DFT results

berlinite (aluminum phosphate), (0001) in-plane biaxial strain of +1.6%
functional: GGA-PBEsol
average volume per atom: 14 Å3/atom
observed: unstrained AlPO4 (P3221): volume 12.88 Å³/atom (298 K, diffraction)

GeTiO4 [P-3m1], P-3m1 order with 25% unlike pairs
functional: rigid-ion Morse (force field)
total-energy difference E − E(ordered P-6m2): 8.099 meV atom⁻¹

Zr2LaKO6 [Pmm2]
functional: r²SCAN
remark: doubtful
hole eff. mass (directional harmonic avg.): 2.081 m0

Pb6SeTe5 [C2/m], (100) in-plane biaxial strain of +2.4%
functional: GGA-PBE
remark: doubtful
hole eff. mass (directional harmonic avg.): 0.139 m0

CrMoB8 [C2/m]
functional: AM05
remark: doubtful: it includes the strain energy of another functional's geometry
formation energy per atom: -0.3 eV per atom

wurtzite GaSb [P63mc], -1.2% uniaxial strain along [11-20]
functional: GGA-PBEsol
E_strain: 1.124 meV atom⁻¹
uniaxial stress σ (positive in tension): -1.021 GPa

α-cesium lead iodide [Pm-3m], 1 GPa
functional: PBE+D3(BJ)
remark: without LO-TO splitting
highest-frequency Γ mode without LO–TO splitting: 93 cm^-1

ordered In0.5Ga0.5As0.5P0.5 [Pm]
functional: PET-OMat-S (machine-learned potential)
total-energy difference E − E(ordered Pmc21): 13.34 meV atom⁻¹

Co [Im-3m]
functional: GGA-PBE
crystallographic density D_x: 8.876 g/cc
average distance from each atom to its closest neighbor: 2.428 Å
a-axis lattice constant: 2.804 Å
average Co-site bond length (8 nearest neighbors): 2.428 Å
observed: a = 2.827 Å (bcc); Co (α, hcp, P63/mmc): density 8.9 g/cm³ (293 K)

ordered K0.5Li0.5NbSe3 [R32]
functional: GGA-PBE
computed E_g: 0.0 eV

NbTiSr2O6 [P4/mmm], (001) in-plane biaxial strain of +1.5%
functional: GGA-PBE
a-axis lattice constant: 4.067 Å
lattice parameter c: 7.943 Å
crystallographic density D_x: 5.207 g/cc
average distance from each atom to its closest neighbor: 2.158 Å
shortest Ti–neighbor distance in the first coordination shell: 1.977 Å
distance from Ti to its farthest first-shell neighbor: 2.034 Å

Bi2Sb4Se2Te7 [Cm]
functional: PBE+D3(BJ)
average volume per atom: 31 Å3/atom

Al5HgCu3Mn3 [P4mm]
functional: MACE-MPA-0 (machine-learned potential)
average volume per atom: 14 Å3/atom

cubic GeTiO3
functional: GGA-PBE
G_VRH: 82.77 GPa
Hill-averaged Young's modulus: 215.3 GPa
elastic modulus C11: 307.8 GPa
elastic modulus C12: 116.3 GPa
elastic modulus C44: 75.11 GPa

WSeTe [P63mc], +1% uniaxial strain along [11-20]
functional: PBE+D3(BJ)
computed minimum direct energy gap: 1.332 eV

HfZrO4 [P-4m2], +3.6% biaxial strain in the (001) plane, other dimensions held
functional: MACE-MPA-0+D3(BJ) (machine-learned potential)
minimum optical phonon frequency ω_min at the Γ point (imaginary modes negative): -81.10 cm^-1

AlGa2As3 [Imm2], +0.8% axial strain in the [010] direction
functional: GGA-PBE
minimum optical phonon frequency ω_min at the Γ point (imaginary modes negative): 75.13 cm^-1

MoTe2 (molybdenum ditelluride), 2D sheet
functional: GGA-PBE
average two-dimensional elastic modulus E_2D: 76.49 N/m

pyrochlore La2Hf2O7 [Fd-3m]
functional: B3LYP+D3(BJ)-ATM
computed E_g: 6.3 eV
observed: La2Hf2O7 (Fd-3m): band gap 5.6 eV (film, photoconductivity)

C (carbon), 2D sheet, isotropic in-plane strain of -1.2%
functional: LDA
remark: doubtful
work function Φ: 4.5 eV

ordered ZrS0.25Se1.5Te0.25 [P3m1]
functional: GFN1-xTB (tight binding)
remark: doubtful: it relaxed to a cell whose proportions differ from the given one's by over 8%
average volume per atom: 24 Å3/atom

CeTe3 (cerium tritelluride), 2D sheet
functional: WC
remark: doubtful
net spin moment: 0.2 μ_B/atom

CuAlO2 (copper aluminum oxide) [P3m1]
functional: MACE-MPA-0 (machine-learned potential)
remark: without LO-TO splitting
highest-frequency Γ mode without LO–TO splitting: 786 cm^-1
observed: CuAlO2 (delafossite 3R, R-3m): highest zone-centre phonon 773 cm⁻¹ (powder, 300 K, Raman spectroscopy)

AlGaO3 [Cm], (001) in-plane biaxial strain of +2%
functional: MACE-MPA-0 (machine-learned potential)
E_strain: 8.970 meV atom⁻¹
avg. in-plane stress (+ = tension): 6.852 GPa

Hf2LaKO6 [Amm2]
functional: GGA-PBE
formation energy per atom: -3.3 eV per atom

Cr5Te8 [C2/m], (001) in-plane biaxial strain of +1%
functional: LDA
remark: doubtful
mean density of states in a window of roughly ±0.4 eV centred on E_F: 0.489 states/eV per atom

Bi2HfSrSb4 [P4/mmm], (001) in-plane biaxial strain of +2%
functional: GGA-PBEsol
a-axis lattice constant: 5.280 Å
lattice parameter c: 7.889 Å
crystallographic density D_x: 8.842 g/cc
average distance from each atom to its closest neighbor: 3.230 Å
shortest Sr–neighbor distance in the first coordination shell: 3.443 Å
distance from Sr to its farthest first-shell neighbor: 3.945 Å

Cs2FCl [R-3m], (0001) in-plane biaxial strain of +2.4%
functional: PBE+D3
computed minimum direct energy gap: 4.840 eV

HgMnSe2 [R3m]
functional: GGA-PBEsol
remark: not the ground state; doubtful: it includes the strain energy of another functional's geometry
formation energy per atom: -0.2 eV per atom

Ni3PtFe8 [P-3m1], -0.75% axial strain in the [0001] direction
functional: GGA-PBEsol
net spin moment: 1.9 μ_B/atom

InGaN2 [P3m1], -2.4% biaxial strain in the (0001) plane
functional: HSE06@PBE
computed minimum direct energy gap: 1.189 eV
observed: In0.5Ga0.5N (alloy, wurtzite, P63mc): band gap 1.75 eV (film, 295 K, optical absorption)

MgSiO3 (magnesium metasilicate) [Cm], 2.5 GPa
functional: HSE06@PBE
computed minimum direct energy gap: 3.835 eV
observed: MgSiO3 (enstatite, Pbca) at ambient pressure: band gap 8.8 eV (300 K, normal-incidence specular reflectance)